Simulation summary

formula; symmetry; system; lab value; theory; remark; result
YCo2H6; Fm-3m; -; -; DFT-PBEsol; -; "crystal density 4.91 g/cc; DOS at the Fermi level 0.30 per eV per atom"
Au₂YCl₇; No. 1; -; -; r2SCAN+D4; -; atomic volume 26.9 Å³/atom
ZrSnO4; Pnc2; -; -; r2SCAN, of the electrons alone, at long wavelengths; -; "optical index n 2.103; refractive index anisotropy (Δn) 0.073"
Pb₂SeBr₂; No. 164; -; -; r2SCAN+rVV10; -; atomic volume 32.6 Å³/atom
BeSrO₂; No. 64; -; -; DFT (r2SCAN); -; formation energy with respect to competing phases 8 meV per atom
TlSe-type GaInTe₂; No. 140; -; -; DFT (r2SCAN); -; total magnetic moment per atom 0.00 μ_B/atom
Na2Li2Au; P4/nmm; -; -; DFT (r2SCAN); -; atomic volume 25.4 Å³/atom
Ho₂BaO₄; No. 62; -; -; hybrid DFT (HSE06); 4f levels left out; computed min. direct gap 4.77 eV
Lu3Si3B2O; P-62m; -; -; a learned potential, which relaxed it where DFT didn't; -; "volume from machine-learning force field relaxation without DFT refinement 16.13 Å³/atom; formation energy from geometry optimization with a machine learning interatomic potential alone -0.851 eV atom⁻¹; energy above the convex hull after relaxation with a machine-learned potential alone 396 meV per atom"
CuTlO₂; No. 63; -; -; vdW-DF-cx; -; "crystal density 6.83 g/cc; formation energy with respect to competing phases 88 meV per atom"
palmierite-type Nb₂Ba₃O₈; -; -; -; hybrid DFT (HSE06); -; computed electronic band gap 6.14 eV
TlAu₂P₂; No. 63; -; -; r2SCAN+rVV10; -; "width of the photon-energy range with indefinite permittivity 0.00 eV; chroma √(a*² + b*²) 6; lightness index L* 69; a* value 0.00; b* (yellowness/blueness) -6; minimum principal-axis plasma energy ħω_p,min 3.46 eV"
Na₃As (sodium arsenide); No. 194; temperature: 300; volume 25.17 Å³/atom (diffraction); PET-OMAD, anharmonic (SCPH), at 300 K (on a structure that the potential relaxed and DFT didn't); -; V(300 K) from SCPH with an ML potential 25.62 Å³/atom
AuSrAs; No. 194; -; -; DFT (r2SCAN); -; "−ε′/ε″ (300 nm) 0.00; reflectivity at 300 nm 36 %; luminous transmittance in daylight (10 nm film) 24 %; absolute reflectance anisotropy between polarizations at 300 nm 17 points"
LiBTe₂; No. 122; -; -; DFT (r2SCAN); -; computed electronic band gap 1.61 eV
BiHf₂H₂; No. 164; -; -; rev-vdW-DF2; -; enthalpy of formation -0.16 eV atom⁻¹
NiSe₆I₂; No. 2; -; -; r2SCAN+rVV10; -; "m*_DOS,e 1.64 m_e; lightest principal electron mass 0.32 m_e; maximum directional electron effective mass 8.57 m_e; energy separation to the next conduction band at the CBM 1.54 eV; DOS effective mass md* for holes 2.95 m_e; minimum eigenvalue of the hole effective-mass tensor 0.81 m_e"
Sr2PdTiO6; C2/m; -; -; DFT (r2SCAN); without LO-TO splitting; highest phonon wavenumber at q = 0 (without LO–TO splitting) 783 cm-1
Cu2MoTe4; I-42m; -; -; r2SCAN+rVV10 with independent particles and HSE06's gap, where absorption reaches 1 per μm; by direct transitions alone, 0.24 eV above the indirect gap; photon energy at which the absorption coefficient reaches 1 μm⁻¹ 1.04 eV
defect chalcopyrite CdGa2Se4; I-4; -; -; r2SCAN+D4, averaged at 300 K; -; ⟨mh*⟩ 1.00 m_e
K2HfCl6; Fm-3m; -; -; r2SCAN+rVV10; -; "m*_DOS,e 6.03 m_e; lightest principal electron mass 1.88 m_e; maximum directional electron effective mass 1.88 m_e; energy separation to the next conduction band at the CBM 0.00 eV; DOS effective mass md* for holes 7.41 m_e; minimum eigenvalue of the hole effective-mass tensor 1.83 m_e"
SnCaN₂; No. 33; -; -; DFT (r2SCAN); -; atomic volume 16.5 Å³/atom
HgMoNb₂Ti; No. 107; -; -; r2SCAN+rVV10; -; computed electronic band gap 0.00 eV
tetragonal germanium arsenide; -; -; -; r2SCAN+rVV10; -; total magnetic moment per atom 0.00 μ_B/atom
NaLiBe2F6; C2/c; -; -; r2SCAN+rVV10; -; computed electronic band gap 8.79 eV
Sn₄Rh₄Sr₃; No. 217; -; -; DFT-PBEsol; -; "phonon-limited resistivity along the most conductive direction at 300 K 68.87 μΩ-cm; resistivity anisotropy ρ_max/ρ_min 1.00; electron-phonon resistivity at 77 K in the Ziman approximation 13.17 μΩ-cm; phonon-limited (1/ρ)(dρ/dT) at T = 300 K 0.35 % per K; τ_Drude(300 K) 13.9 fs; plasma frequency (PBEsol) 2.26 eV"
Re₂Li; No. 194; -; -; DFT (r2SCAN); -; total magnetic moment per atom 0.00 μ_B/atom
AuLaGeH; No. 164; -; -; DFT (r2SCAN); -; total magnetic moment per atom 0.00 μ_B/atom
Zn₂HgS₃; No. 44; -; -; r2SCAN+rVV10; -; "crystal density 5.59 g/cc; formation energy with respect to competing phases 21 meV per atom; cohesive energy of the solid 2.93 eV atom⁻¹"
Lu₂TlTe₆; No. 139; -; -; vdW-DF-cx; -; atomic volume 30.2 Å³/atom
Ga₂CoMo₂B₂; No. 65; -; -; DFT (r2SCAN); -; incompressibility 222 GPa
MgTi3N4; Cmmm; -; -; DFT (r2SCAN); -; atomic volume 9.5 Å³/atom